DFT results

wurtzite beryllium sulfide / r2SCAN / maximum thickness-extensional electromechanical coupling k_t² 0.6 % / largest d33 over all crystal orientations 1.5 pC/N / piezoelectric coefficient e33 along the direction of its maximum 0.31 C/m² / max. clamped-film piezoelectric constant e31,f 0.18 C/m² / largest g33 over all crystal orientations 23.8 mV m/N / largest ratio of the squared effective piezoelectric coefficient e31,f to the absolute permittivity 0.5 GPa
Pd₂Ga₃ in P-3m1, no. 164 / PBEsol / full-QHA αV/3 at 300 K (PBEsol) 14.5 ppm/K / proportion of the expansion from γ > 0 modes offset by γ < 0 modes at 300 K in PBEsol 1 %
Mn₃GaH in P4mm, no. 99 / r2SCAN / net magnetic moment μ 0.00 μ_B/atom
MgHfIr2 in Fm-3m / r2SCAN / volumetric mass density 15.25 g cm⁻³ / decomposition energy (negative if stable) -87 meV per atom / cohesive energy Ec 6.49 eV atom⁻¹ / density of states at the Fermi level 0.05 per eV per atom
YScSb2 in R-3m / r2SCAN / V/N 27.6 Å3/atom
Ca(N₃)₂ (calcium azide) in C2/m, no. 12 / r2SCAN / ΔEf -0.15 eV atom⁻¹; vs observed: Ca(N3)2 (Fddd): formation enthalpy 46.15 kJ/mol (thermochemical measurement)
NaLa₅Ti₅O₁₈ in R3, no. 146 / r2SCAN / bulk modulus 169 GPa
NiSe₂ (nickel diselenide) in P-3m1, no. 164 / r2SCAN+rVV10 / V/N 18.0 Å3/atom; vs observed: NiSe2 (Pa-3): volume 17.67 Å³/atom (diffraction)
KSi (potassium silicide) in P-43n, no. 218 / r2SCAN / V/N 31.4 Å3/atom; vs observed: volume 31.40 Å³/atom (293 K, diffraction)
NaLi₂Zn₃P₃ in Imm2, no. 44 / r2SCAN+rVV10 (remark: without LO-TO splitting) / highest Γ-point phonon frequency 391 1/cm
Li₃Cu₃Nb₂S₈ in I2₁3, no. 199 / r2SCAN / computed smallest direct gap 2.13 eV
LiTb₂CdPb₂ in P3m1, no. 156 / r2SCAN / V/N 25.1 Å3/atom